First-principles data

Task: estimate the MVS result for TaWSi3C5 in #156.
Answer: calculated E_gap 0.00 eV

Q: What does r2SCAN give for rhombohedral perovskite LaCuO3 (+2% uniaxial strain along [11-20])?
A: The spectral reflectance at 589 nm is 43.72 %, the real part of the complex refractive index at 589 nm is 1.258, the extinction coefficient κ (λ = 589 nm) is 1.960, the real part of the complex refractive index at 193 nm is 1.964 and the extinction coefficient κ (λ = 193 nm) is 0.986.

Task: estimate the HSE06@PBE result for HgZnS2 in R3m.
Answer: calculated lowest direct band-gap energy E_dir 1.410 eV

Task: estimate the LAK result for SrHg2InBi in C2/m (+2% biaxial strain in the (010) plane).
Answer: near-Fermi-level density of states (DOS, window half-width ≈ 0.2 eV) 0.234 states/eV per atom

Task: estimate the r2SCAN+D3(BJ) result for CO2 in C2/c (at 6 GPa).
Answer: hole effective mass mh* harmonically averaged over directions 2.533 mₑ

Q: What does PBEsol+SOC give for Mg2Pd2Ga in #71?
A: The near-Fermi-level density of states (DOS, window half-width ≈ 0.2 eV) is 0.362 states/eV per atom.

Task: estimate the MACE-MPA-0 (machine-learned potential) result for TiFe2Ga in #123.
Answer: K0 161 GPa

Task: estimate the GAM result for MgPd5Cd2 in #139 (on the lattice of MgPd5Zn2).
Answer: calculated E_gap 0.00 eV

Q: What does PBE0 give for LaAg2BiO2Se2 in P4mm?
A: The calculated E_gap is 1.80 eV.

Q: What does PBEsol+DMFT give for CaFeIrGe2 in F222 (F222 order)?
A: The max. long-lived d moment (PM state) is 1.388 Bohr magnetons, the maximum short-time (τ = 0) d-shell moment is 2.125 Bohr magnetons and the quasiparticle mass enhancement is 2.284.

Task: estimate the PET-OMat-S (machine-learned potential) result for NiZnAs in #216.
Answer: longitudinal wave speed cL in a polycrystal 4.616 km/s, transverse wave speed cT in a polycrystalline solid 2.127 km/s and Debye temperature ΘD from the average sound velocity 287.5 K

Task: estimate the rev-vdW-DF2 result for Ge4SSe2Te in #6.
Answer: smallest first-neighbour distance of sulfur 2.421 Å and longest S–X distance (X = first-shell neighbor) 2.527 Å

Task: estimate the r2SCAN result for TaRh2 in #65.
Answer: unit-cell parameter a 3.917 Å, unit-cell edge length b 12.01 Å, unit-cell parameter c 3.813 Å, density ρ 14.32 g/cc, avg. NN distance rNN 2.691 Å and smallest first-neighbour distance of rhodium 2.658 Å

Q: What does MACE-MPA-0 (machine-learned potential) give for ZrMoSi2C4 in #156 (remark: doubtful: it relaxed to a cell whose proportions differ from the given one's by over 8%)?
A: The Hill shear modulus is 64.77 GPa, the Hill-averaged Young's modulus is 173.1 GPa, the stiffness matrix element C11 is 268.5 GPa, the stiffness matrix element C12 is 124.1 GPa, the stiffness matrix element C13 is 123.3 GPa and the stiffness matrix element C33 is 313.8 GPa.

Task: estimate the PET-MAD-S 1.6 (machine-learned potential) result for LiO3 (lithium ozonide) in #44 (+2.4% shear strain between [010] and [100]).
Answer: strain energy 0.411 meV atom⁻¹ and shear stress σs 0.593 GPa

Q: What does BEEF-vdW give for CoPtZnO4 in Imma?
A: The near-Fermi-level density of states (DOS, window half-width ≈ 0.4 eV) is 0.474 states/eV per atom, the spin polarization near the Fermi level is -57.77 % and the largest single-site spin moment (m_max) is 2.535 Bohr magnetons.

Task: estimate the r2SCAN result for Co3PdTe8 in #12 (remark: doubtful: it includes the strain energy of another functional's geometry).
Answer: formation energy per atom -0.21 eV/atom

Task: estimate the PBE0 result for KYHfTiO6 in #216 (at 8 GPa).
Answer: calculated lowest direct band-gap energy E_dir 4.612 eV

Q: What does AM05 give for Al4TaC5 in I4/m (remark: doubtful: it includes the strain energy of another functional's geometry)?
A: The formation energy per atom is 0.28 eV/atom.

Q: What does PBEsol give for Cd2Hg2STe3 in #156 (+0.5% biaxial strain in the (0001) plane)?
A: The volume is 32.1 Å^3/atom.

Q: What does HSE06 give for Cs2RhCl2Br4 in I4/mmm?
A: The largest single-site spin moment (m_max) is 0.731 Bohr magnetons.

Q: What does TM give for Ta2W4C3N3 in #156?
A: The formation energy per atom is -0.45 eV/atom.

Q: What does PBEsol give for CaIn2Se4 in P-42m (remark: doubtful)?
A: The hole effective mass mh* harmonically averaged over directions is 1.461 mₑ.

Task: estimate the r2SCAN+D3(BJ) result for CuAgN2C2O2 in #2 (P-1 order with 100% unlike pairs).
Answer: hole effective mass mh* harmonically averaged over directions 1.442 mₑ and ΔE vs. C2/m order -11.53 meV atom⁻¹

Q: What does r2SCAN give for Zr3ZnP in #63 (remark: doubtful: it relaxed to a cell whose proportions differ from the given one's by over 8%; without LO-TO splitting)?
A: The highest phonon wavenumber at q = 0 (without LO–TO splitting) is 432 cm-1.

Q: What does AM05+U+SOC give for SrCu2Ga2 in #129?
A: The calculated E_gap is 0.00 eV.

Q: What does HSE06 give for SrZrTeO6 in #149 (at 6 GPa)?
A: The volume change is -6.040 %.

Q: What does optB88-vdW give for L12 TiPd3?
A: The volume is 15.2 Å^3/atom.
When it is measured, the volume is 13.94 Å³/atom (diffraction).

Q: What does AM05 give for Sr10N4SeS3 in P1 (-2% biaxial strain in the (010) plane)?
A: The CBM effective mass is 0.28 mₑ.

Q: What does r2SCAN+rVV10 give for Ti6AlSnC2 in #225?
A: The near-Fermi-level density of states (DOS, window half-width ≈ 0.2 eV) is 0.690 states/eV per atom.

Q: What does r2SCAN+D3(BJ) give for alpha-tetrathiafulvalene (C6H4S4) in P21/c?
A: The volume is 13.5 Å^3/atom.
Experimentally, it has a volume of 14.38 Å³/atom (290 K, diffraction).

Task: estimate the WC result for CsVCl6 in #216 (remark: doubtful: it includes the strain energy of another functional's geometry).
Answer: formation energy per atom -1.32 eV/atom